Computed values

## 3R-MoS₂, sheet, 2-layer slab
vdW-DF2 results
electron affinity: 4.96 eV
observed: MoS2 (P63/mmc): electron affinity 4 eV

## PtPdSi₂ (No. 26), (010) slab, 12.2 Å thick layer
PBEsol results
remark: doubtful: it includes the strain energy of another functional's geometry
surface energy: 2.22 J/m2

## NiAsSe (No. 198), (001) slab, 11.8 Å thick layer
PBE results
mean distance to the nearest neighbour: 2.394 Å
distance between the film's outermost nuclei: 10.31 Å
shortest distance between two atoms: 2.342 Å

## NiPS₃ (No. 12), sheet, number of layers: 1
LDA results
remark: not the ground state
magnetic moment: 0.34 μB/atom

## B20 CoGe, iron substitutional on cobalt, site fraction 1/16
PBE results
remark: doubtful: the moment doesn't fit the electron count, so bands are partly filled on this k-mesh
calculated gap between filled and empty levels: 0.000 eV

## ordered Cd₀.₅Zn₀.₅S (No. 156), (11-20) slab, 6.0 Å thick layer
PBE results
calculated band gap: 2.22 eV

## SrLa (No. 187), (11-20) slab, 15.4 Å thick layer
SevenNet-0 (machine-learned potential) results
surface energy: 0.13 J/m2

## ordered Hf₀.₄Zr₀.₆S₂, sheet
revPBE results
electron affinity: 5.05 eV

## Ca₄SbAsSe (No. 156)
PBE results
remark: doubtful
mean electronic relative permittivity: 7.295

## TiPN₃ (No. 38), neutral phosphorus vacancy defect, 30 atoms per supercell, pure elements as reference
PBEsol results
remark: doubtful
formation energy: 4.70 eV

## W₂MoCrN₄ (No. 164), nickel substitutional on chromium, site fraction 1/4
r²SCAN results
remark: doubtful
change in volume per atom: 1.865 %

## PbSnTe₂ (No. 166), (11-20) slab, 4.5 Å thick layer
LDA results
electron affinity: 3.96 eV

## PbGeCSi (No. 160), nitrogen substitutional on carbon, x_N = 14.3%
PBEsol results
lattice constant a: 3.835 Å
lattice constant c: 18.69 Å
mean distance from the doped site to its nearest neighbour: 1.786 Å
change in volume per atom: 0.714 %

## MoN (No. 156)
r2SCAN+rVV10 results
density of states within about 0.4 eV of the Fermi level: 0.528 states/eV per atom

## HfZrSe6 (Pm)
LDA results
density of states within about 0.2 eV of the Fermi level: 0.160 states/eV per atom

## rock-salt SrS, neutral hydrogen interstitial, 32-atom supercell
PBEsol results
net spin moment of the cell: 1 μB
largest spin moment on one atom: 0.490 μB

## B1 ZnO, (001) slab, 13.0 Å thick layer
PBE results
ionization potential: 5.20 eV
observed: ZnO (P63mc): ionisation energy 7.82 eV (photoemission threshold)

## Ti3Ta3Al2C4 (P3m1), Ga substituting for Al (next to 6 Al and 6 Ta), 1 in 8
SCAN results
remark: doubtful: it includes the strain energy of another functional's geometry
substitution energy: 0.05 eV

## ordered Mo₀.₅W₀.₅S₂ (No. 12)
PET-MAD-S 1.6+D3(BJ) (machine-learned potential) results
formation energy: -1.04 eV/atom

## SiC (No. 25), with +2.4% equibiaxial strain applied parallel to (010)
PBE results
density of states within about 0.4 eV of the Fermi level: 0.143 states/eV per atom

## zinc-blende BAs, (110) slab, 10.1 Å thick layer
PBEsol results
calculated band gap: 0.30 eV
observed: BAs (cubic, F-43m): band gap 2.1 eV (single crystal, (110) face, approximate, interior of cleaved surface, p-type, possible tip-induced band bending, scanning tunnelling spectroscopy)

## AgCuAl (No. 44)
PBEsol results
density of states within about 0.2 eV of the Fermi level: 0.225 states/eV per atom
mean Fermi velocity: 10.96 10⁵ m/s

## delafossite LaCuO2 (R-3m)
SevenNet-l3i5 (machine-learned potential) results
volume: 18.3 Å³/atom
observed: volume 18.10 Å³/atom (diffraction)

## Ti₂FeCoO₆ (No. 146)
PBEsol results
remark: doubtful: it includes the strain energy of another functional's geometry
formation energy: -2.20 eV/atom

## Sn₄Ge₁₀SiC (No. 6)
LDA results
remark: doubtful: it includes the strain energy of another functional's geometry
formation energy: 0.24 eV/atom

## K₃PtO₂ (No. 136), (100) slab, 6.3 Å thick layer
rev-vdW-DF2 results
density of states within about 0.2 eV of the Fermi level: 1.487 states/eV per atom

## ordered Zr₀.₂₅Ti₀.₇₅O₂ (No. 12)
HSE06 results
calculated band gap: 3.35 eV

## tetragonal ZrOS (P4/nmm), As substituting for S, 1 in 8
MACE-MPA-0 (machine-learned potential) results
substitution energy: 1.89 eV

## SrCo₂P₂ (No. 139), (101) slab, 3.5 Å thick layer
PBEsol results
remark: doubtful
density of states within about 0.2 eV of the Fermi level: 0.710 states/eV per atom
spin polarisation near the Fermi level: -36.53 %

## orthorhombic WTe₂
PBE+D3(BJ) results
volume: 24.8 Å³/atom

## ordered Hf₀.₇₅Zr₀.₂₅S₂ (No. 12), bromine substitutional on sulfur (site 1 of 4), x_Br = 12.5%
LDA results
remark: doubtful
net spin moment of the cell: 0.144 μB
largest spin moment on one atom: 0.025 μB

## ScBAs2 (Cm), neutral As vacancy (site 3 of 6), 36-atom cell, from the pure elements
r²SCAN results
remark: doubtful: it includes the strain energy of another functional's geometry
formation energy: 4.01 eV